C1 Mg1 Zn1 (No. 123), superlattice period 4 + 4 by DFT-HSE06 => average volume per atom 12 A^3/atom
N1 Sc1 (No. 136) by DFT-PBEsol => average volume per atom 15 A^3/atom [measured: N1 Sc1 (Fm-3m): volume = 11.46 Å³/atom (diffraction)]
As2 Co1 Mo1 (No. 194) by MACE-MPA-0 (machine-learned potential) => average volume per atom 15 A^3/atom
Ca1 Mg1 N3 Ta1 (No. 5) by DFT-HSE06 => average volume per atom 14 A^3/atom
Hg1 In4 S1 Se1 Te1 (No. 6), superlattice period 2 + 2 by PET-MAD-S 1.6 (machine-learned potential) => average volume per atom 27 A^3/atom
Ag1 Au1 In4 (No. 187), superlattice period 1 + 1 by DFT-HSE06 => average volume per atom 23 A^3/atom
Rb2Zn2AsP (P-6m2), 1 + 1 superlattice by DFT (LDA) => average volume per atom 25 A^3/atom
Au1 Cd1 Ti4 (No. 59), superlattice period 2 + 2 by DFT-HSE06 => average volume per atom 17 A^3/atom
CaRhSi (P4/nmm) by DFT-r2SCAN => average volume per atom 20 A^3/atom
C2 Cr1 V4 Zr1 (No. 38), superlattice period 1 + 1 by DFT-PBEsol => average volume per atom 11 A^3/atom
Re2 S2 Se1 Te1 (No. 115), superlattice period 2 + 2 by DFT-PBEsol => average volume per atom 20 A^3/atom
Fe1 Mn1 (No. 221) by OFR2 => average volume per atom 11 A^3/atom
Al1 Ba2 Ga1 H2 Sn2 (No. 156), superlattice period 1 + 1 by DFT-r2SCAN => average volume per atom 24 A^3/atom
Nb1 S4 Ta1 (No. 164), superlattice period 1 + 1 by DFT (LDA) => average volume per atom 18 A^3/atom
Pt1 Ti2 (No. 139) by DFT-HSE06 => average volume per atom 16 A^3/atom
Al1 Ga1 In2 Ta2 Zr2 (No. 99), superlattice period 1 + 1 by DFT-HSE06 => average volume per atom 19 A^3/atom
Ag1 Au1 Ta6 (No. 123), superlattice period 2 + 2 by BEEF-vdW => average volume per atom 18 A^3/atom
Co1 Mo1 Ni3 (No. 8) by MACE-MPA-0 (machine-learned potential) => average volume per atom 12 A^3/atom
Au2 Co1 Ni2 (No. 107) by EAM (force field) => average volume per atom 13 A^3/atom
Ba2 Ca2 Cd1 Mg3 (No. 69), superlattice period 1 + 1 by DFT-r2SCAN => average volume per atom 35 A^3/atom
AgNi (Cmmm) by WC => average volume per atom 14 A^3/atom
Ba8PbGeP2 (P4/mmm), 1 + 1 superlattice by DFT-r2SCAN => average volume per atom 42 A^3/atom
lime (CaO) by MACE-MPA-0+D3(BJ) (machine-learned potential) => average volume per atom 14 A^3/atom [measured: volume = 13.97 Å³/atom (293 K, diffraction)]
Al2 Y1 (No. 227) by MACE-MPA-0 (machine-learned potential) => average volume per atom 20 A^3/atom
B2 Co3 Sc1 (No. 191) by PET-OMat-S (machine-learned potential) => average volume per atom 10 A^3/atom [measured: volume = 10.27 Å³/atom (diffraction)]
Fe1 Ru1 Si4 (No. 51), superlattice period 2 + 2 by DFT-PBEsol => average volume per atom 13 A^3/atom
NbIr3 (P63/mmc) by DFT-PBEsol => average volume per atom 15 A^3/atom [measured: NbIr3 (Pm-3m): volume = 14.72 Å³/atom (diffraction)]
Cr3 Sn1 (No. 194) by optB86b-vdW => average volume per atom 14 A^3/atom
Cd1 Hg1 Te2 (No. 156), superlattice period 1 + 1 by DFT (LDA) => average volume per atom 33 A^3/atom
Ag1 Ta3 (No. 123) by EAM (force field) => average volume per atom 18 A^3/atom
F1 S1 Y1 (No. 12) by DFT-PBEsol => average volume per atom 19 A^3/atom [measured: F1 S1 Y1 (P63/mmc): volume = 19.88 Å³/atom (diffraction)]
Al2 Ca2 Ga2 Ge1 Sn1 (No. 35), superlattice period 2 + 2 by DFT-PBEsol => average volume per atom 20 A^3/atom